First-principles data

Formula  Symmetry  Functional  Result  experiment
La4Ag3O4S4  I-42m  r2SCAN meta-GGA  ε′(633 nm) 5.5; imaginary relative permittivity (2nk) at 633 nm 0.55  -
CH3NH3SnI3  Pm, No. 6  r²SCAN+rVV10  average QTAIM charge of N -1.11 e; average QTAIM charge of H 0.27 e; average QTAIM charge of Sn 0.96 e; average QTAIM charge of C 0.24 e; average QTAIM charge of I -0.58 e  -
Ba3La2(CO3)5F2  C2/m, No. 12  r2SCAN meta-GGA  DOS effective mass md* of the conduction band 15 m₀; effective DOS Nc (T = 300 K) 1.5e+21 cm⁻³; CB1–CB2 separation 0.00 eV; effective mass of a hole (m*h) 2.8 m₀; valence band DOS mass 3.3 m₀; effective valence band density of states (300 K) 1.5e+20 cm⁻³  -
Sr2GaAsTe5  Cmc21  HSE06 hybrid DFT  computed smallest valence-to-conduction band separation at the same k-point 1.51 eV; computed fundamental gap including spin–orbit effects 1.10 eV; computed minimum direct band gap with spin-orbit coupling 1.32 eV  -
Ni5Sn7  I4mm, No. 107  r2SCAN meta-GGA  shortest Ni–Sn distance 2.50 angstrom  -
Rh8Zn5B4  Cmmm  r2SCAN meta-GGA  density of states at the Fermi energy 0.23 per eV per atom  -
TlBi2InO6  R3, No. 146  r2SCAN meta-GGA  Bader volume averaged over Tl sites 16.4 Å^3; Bader volume averaged over Bi sites 19.4 Å^3; Bader volume averaged over In sites 12.4 Å^3; Bader volume averaged over O sites 13.8 Å^3  -
NbNi2B2  I4/mmm  r2SCAN meta-GGA  density of states at the Fermi energy 0.42 per eV per atom  -
Mn2ZnN  Cmcm, No. 63  r2SCAN meta-GGA  ΔHf -0.4 eV per atom  -
CaZrTaIr2  I-4m2, No. 119  r2SCAN meta-GGA  ε′(633 nm) 2.9; imaginary relative permittivity (2nk) at 633 nm 13  -
Cd2MnPuO6  R-3, No. 148  r²SCAN+U  mn* parallel to the (001) plane 1.6 m₀; me*[001] 3.5 m₀  -
Fe2SiO4  Pnma, No. 62  r²SCAN+U  modulus of elasticity in shear 45.9 GPa; elastic modulus (E) 124 GPa; lateral contraction ratio ν 0.35; density ρ 4.37 g/cc; bulk modulus 135 GPa; Ranganathan–Ostoja-Starzewski anisotropy index 0.99  shear modulus = 51 GPa (300 K, isotropic average), Young's modulus = 141 GPa (296 K, from the bulk modulus and Poisson's ratio measured by Chung), Poisson's ratio = 0.336 (300 K, isotropic aggregate average, from elastic constants), density = 4.3 g/cm³ (orthorhombic, 298 K), bulk modulus = 138 GPa (300 K, adiabatic)